{"compound": "SnCd2SeTe2", "space_group": "Imm2", "method": "SevenNet-0 (machine-learned potential)", "Voigt–Reuss–Hill shear modulus [GPa]": 16.33, "Hill Young's modulus EH [GPa]": 43.63, "Hill-averaged Poisson ratio": 0.336, "polycrystalline P-wave velocity [km s⁻¹]": 3.157, "transverse sound velocity vt of the polycrystalline aggregate [km s⁻¹]": 1.571, "Debye temperature (elastic) [K]": 172.1}
{"compound": "W2GeSi3", "space_group": "Cm", "method": "MACE-MPA-0 (machine-learned potential)", "Voigt–Reuss–Hill shear modulus [GPa]": 179.3, "Hill Young's modulus EH [GPa]": 441.2}
{"compound": "CuCl", "space_group": "Fm-3m", "method": "GFN1-xTB (tight binding)", "Voigt–Reuss–Hill shear modulus [GPa]": 25.37, "Hill Young's modulus EH [GPa]": 69.22, "elastic stiffness c11 [GPa]": 140.4, "elastic stiffness c12 [GPa]": 57.28, "elastic stiffness c44 [GPa]": 18.03, "expt.": "CuCl (F-43m): shear modulus = 8.9 GPa, Young's modulus = 24.8 GPa"}
{"compound": "Cs4SnPb3Br12", "space_group": "Im-3m", "method": "MACE-MPA-0 (machine-learned potential)", "Voigt–Reuss–Hill shear modulus [GPa]": 8.18, "Hill Young's modulus EH [GPa]": 21.65, "elastic stiffness c11 [GPa]": 44.01, "elastic stiffness c12 [GPa]": 8.73, "elastic stiffness c44 [GPa]": 4.60, "Hill-averaged Poisson ratio": 0.324}
{"compound": "CdF2", "space_group": "Fm-3m", "system": "lattice fixed to that of HgF2", "method": "PBE", "Voigt–Reuss–Hill shear modulus [GPa]": 14.30, "Hill Young's modulus EH [GPa]": 39.75, "elastic stiffness c11 [GPa]": 124.5, "elastic stiffness c12 [GPa]": 27.81, "elastic stiffness c44 [GPa]": 4.25, "expt.": "unstrained CdF2 (Fm-3m): shear modulus = 33 GPa, C44 = 21.8 GPa; unstrained CdF2 (cubic, Fm-3m): C11 = 184 GPa, C12 = 67 GPa"}
{"compound": "wurtzite BN", "method": "LDA", "Voigt–Reuss–Hill shear modulus [GPa]": 405.3, "Hill Young's modulus EH [GPa]": 905.4, "elastic stiffness c11 [GPa]": 980.0, "elastic stiffness c12 [GPa]": 137.3, "elastic stiffness c13 [GPa]": 57.07, "expt.": "BN (phase not stated): Young's modulus = 33.8 GPa (ceramic, 298 K, perpendicular to grain); BN (zincblende, F-43m): shear modulus = 399 GPa (single crystal, Brillouin scattering)"}
{"compound": "In4Sb3P", "space_group": "P-43m", "method": "LDA", "Voigt–Reuss–Hill shear modulus [GPa]": 23.32, "Hill Young's modulus EH [GPa]": 60.73, "elastic stiffness c11 [GPa]": 72.57, "elastic stiffness c12 [GPa]": 40.48, "elastic stiffness c44 [GPa]": 29.96, "Hill-averaged Poisson ratio": 0.302}
{"compound": "CdHg2SeTe2", "space_group": "P3m1", "method": "PET-OMAD-S+D3(BJ) (machine-learned potential)", "Voigt–Reuss–Hill shear modulus [GPa]": 11.20, "Hill Young's modulus EH [GPa]": 31.24, "elastic stiffness c11 [GPa]": 69.98, "elastic stiffness c12 [GPa]": 41.98, "elastic stiffness c13 [GPa]": 36.73, "elastic stiffness c33 [GPa]": 73.03}
{"compound": "SnSi4C", "space_group": "Cm", "method": "MACE-MPA-0 (machine-learned potential)", "Voigt–Reuss–Hill shear modulus [GPa]": 25.34, "Hill Young's modulus EH [GPa]": 67.90}
{"compound": "HfTi2MoN4", "space_group": "P3m1", "method": "PET-MAD-S 1.6 (machine-learned potential)", "Voigt–Reuss–Hill shear modulus [GPa]": 178.1, "Hill Young's modulus EH [GPa]": 430.9, "elastic stiffness c11 [GPa]": 508.4, "elastic stiffness c12 [GPa]": 148.4, "elastic stiffness c13 [GPa]": 88.70, "elastic stiffness c33 [GPa]": 556.5}
{"compound": "Li2PbO2", "space_group": "C2/c", "method": "MACE-MPA-0 (machine-learned potential)", "Voigt–Reuss–Hill shear modulus [GPa]": 12.63, "Hill Young's modulus EH [GPa]": 34.34, "Hill-averaged Poisson ratio": 0.359, "polycrystalline P-wave velocity [km s⁻¹]": 3.212, "transverse sound velocity vt of the polycrystalline aggregate [km s⁻¹]": 1.505, "Debye temperature (elastic) [K]": 204.2}
{"compound": "WMoSi4", "space_group": "P2", "method": "SevenNet-0 (machine-learned potential)", "Voigt–Reuss–Hill shear modulus [GPa]": 40.66, "Hill Young's modulus EH [GPa]": 114.4}